- HfZrN2 (No. 123), +2% uniaxial strain parallel to [100]: SevenNet-0 (machine-learned potential) (remark: without LO-TO splitting) highest phonon wavenumber at q = 0 (without LO–TO splitting) 378 1/cm
- SiGe (R3m), +2.4% biaxial strain in the (0001) plane, other dimensions held: GFN1-xTB (tight binding) (remark: without LO-TO splitting) highest phonon wavenumber at q = 0 (without LO–TO splitting) 362 1/cm; vs experiment: Si0.5Ge0.5 (diamond-type random alloy, Fd-3m): highest zone-centre phonon 490 cm⁻¹ (film, 300 K, Raman scattering)